Simulation summary

Calculations on neutral V_N in ordered Ga₀.₇₅Al₀.₂₅N in I-42m, #121 (32 atoms/cell) with DFT (PBEsol) yield a calculated max. energy gap near EF of 2.021 eV and a calculated gap between the highest occupied and lowest unoccupied levels of 0.000 eV. When Ga0.75Al0.25N (alloy, amorphous) is measured, the optical gap is 4.1 eV (film, from transmission cutoff near 300 nm, UV-visible transmission).
Calculations on Sn₂Pb₃S₂Se₃ in R3m, #160 with HISS yield a calculated max. energy gap near EF of 0.604 eV and a calculated gap between the highest occupied and lowest unoccupied levels of 0.604 eV.
With TASK, we obtain for ordered Zn₂Sn₀.₅Ge₀.₅O₄ in C2/m, #12 a calculated max. energy gap near EF of 2.668 eV and a calculated gap between the highest occupied and lowest unoccupied levels of 2.668 eV.
With hybrid DFT (HSE06), we obtain for neutral v_O (3-fold site) in VZrO₄ in P2/c, #13 (24 atoms/cell) (remark: doubtful) a calculated max. energy gap near EF of 2.110 eV.
With DD-RSH-CAM, we obtain for TiAg₂K₂S₄ in C222, #21 a calculated max. energy gap near EF of 3.369 eV and a calculated gap between the highest occupied and lowest unoccupied levels of 3.369 eV.
With hybrid DFT (HSE06), we obtain for barium manganese tetrafluoride in Cmc2₁, #36 (remark: not the ground state; doubtful: two programs disagree under PBEsol) a calculated max. energy gap near EF of 4.333 eV and a calculated gap between the highest occupied and lowest unoccupied levels of 4.333 eV.
With optPBE-vdW, we obtain for P_Te (site 2 of 2) in ordered ZnTe₀.₄S₀.₂Se₀.₄ in P1, #1 (16.7% P-doped) a calculated max. energy gap near EF of 1.341 eV and a calculated gap between the highest occupied and lowest unoccupied levels of 0.000 eV.
With r²SCAN0, we obtain for CuPN2 in I-42d a calculated max. energy gap near EF of 4.413 eV and a calculated gap between the highest occupied and lowest unoccupied levels of 4.413 eV.
Calculations on neutral P_Ga (site 2 of 4) in ordered Ga₀.₈Al₀.₂P₀.₆Sb₀.₄ in Cm, #8 (30 atoms/cell) with HISS+SOC (remark: doubtful: the step to a band edge, which was taken from another method's bands, may not hold here) yield a calculated max. energy gap near EF of 1.139 eV and a calculated gap between the highest occupied and lowest unoccupied levels of 1.139 eV.
Calculations on neutral V_Ba in barium zinc oxide in Cmcm, #63 (32 atoms/cell) with HISS yield a calculated max. energy gap near EF of 3.666 eV, a calculated gap between the highest occupied and lowest unoccupied levels of 0.000 eV, a total spin magnetic moment of the cell of 2 μ_B and a largest local magnetic moment (spin contribution) of 0.674 μ_B.
With hybrid DFT (HSE06), we obtain for Sn_As (site 2 of 3) in Ga₇P₃As₃Sb in Imm2, #44 (substituted fraction x = 1/6) a calculated max. energy gap near EF of 0.743 eV and a calculated gap between the highest occupied and lowest unoccupied levels of 0.000 eV.
Calculations on Na_Si (site 2 of 2) in alpha-trisilicon tetranitride in P31c, #159 (substituted fraction x = 1/24) with DFT (r2SCAN) yield a calculated max. energy gap near EF of 4.253 eV and a calculated gap between the highest occupied and lowest unoccupied levels of 0.186 eV. When undoped Si3N4 (P31c) is measured, the optical gap is 5.6 eV (powder, diffuse reflectance edge).
Calculations on P substituting for O (2-fold site) in NaCdVO4 in Cmcm (1 in 16) with hybrid DFT (HSE06) yield a calculated max. energy gap near EF of 1.499 eV, a calculated gap between the highest occupied and lowest unoccupied levels of 1.499 eV and a total spin magnetic moment of the cell of 1 μ_B.
With AM05, we obtain for HgIn2PbCl4 in C2/m a calculated max. energy gap near EF of 0.740 eV and a calculated gap between the highest occupied and lowest unoccupied levels of 0.740 eV.
Calculations on neutral In_Al in ordered In₀.₇₅Al₀.₂₅As in Amm2, #38 (32 atoms/cell) with hybrid DFT (HSE06) yield a calculated max. energy gap near EF of 0.851 eV and a calculated gap between the highest occupied and lowest unoccupied levels of 0.851 eV.
Calculations on Co substituting for Zn in ilmenite-type ZnGeO3 in R-3 (25% Co) with HISS yield a calculated max. energy gap near EF of 5.273 eV, a calculated gap between the highest occupied and lowest unoccupied levels of 5.273 eV, a total spin magnetic moment of the cell of 3 μ_B and a largest local magnetic moment (spin contribution) of 2.692 μ_B.
Calculations on neutral Sᵢ in Au₄Tl₂S₃ in Pmmn, #59 (36 atoms/cell) with DFT (PBEsol) yield a calculated max. energy gap near EF of 0.839 eV and a calculated gap between the highest occupied and lowest unoccupied levels of 0.839 eV. Experimentally, undoped Au4Tl2S3 (phase not stated) has a band gap of 1.63 eV (direct).
With DFT (r2SCAN), we obtain for neutral V_Se (site 2 of 5) in Zn₅CdSSe₅ in Cm, #8 (36 atoms/cell) a calculated max. energy gap near EF of 1.868 eV and a calculated gap between the highest occupied and lowest unoccupied levels of 1.868 eV.
With hybrid DFT (HSE06), we obtain for Al₄MgO₇ in C2/c, #15 a calculated max. energy gap near EF of 6.177 eV and a calculated gap between the highest occupied and lowest unoccupied levels of 6.177 eV.
With GW (G0W0@r²SCAN), we obtain for Bi_In in WZ indium(III) phosphide (substituted fraction x = 1/24) a calculated max. energy gap near EF of 0.863 eV and a calculated gap between the highest occupied and lowest unoccupied levels of 0.863 eV. In the lab, InP (P63mc) shows a band gap of 1.42 eV (nanostructure, 300 K, photoluminescence).
With DFT (r2SCAN), we obtain for Si_Sb in ordered AlSb₀.₇₅P₀.₂₅ in P-43m, #215 (4.17% Si-doped) a calculated max. energy gap near EF of 1.173 eV and a calculated gap between the highest occupied and lowest unoccupied levels of 0.000 eV.
With hybrid DFT (HSE06), we obtain for Pb substituting for Al in AgAlO2 in P63/mmc (1 in 8) a calculated max. energy gap near EF of 1.575 eV and a calculated gap between the highest occupied and lowest unoccupied levels of 0.000 eV. Experimentally, undoped AgAlO2 (Pna21) has a band gap of 2.8 eV (powder).
Calculations on S_Br (1-fold site) in rubidium hexabromotellurate(IV) in I4/m, #87 (substituted fraction x = 1/24) with r²SCAN0 yield a calculated max. energy gap near EF of 1.891 eV, a total spin magnetic moment of the cell of 1 μ_B and a largest local magnetic moment (spin contribution) of 0.240 μ_B. When undoped Rb2TeBr6 (Fm-3m) is measured, the optical gap is 2.07 eV (powder, UV-visible absorption edge).
With hybrid DFT (HSE06), we obtain for Sn_Cu in wurtz-stannite CZSiS (substituted fraction x = 1/8) a calculated max. energy gap near EF of 1.497 eV and a calculated gap between the highest occupied and lowest unoccupied levels of 0.000 eV. In the lab, undoped Cu2ZnSiS4 (orthorhombic wurtz-stannite, Pmn21) shows an optical gap of 3.25 eV (optical band edge).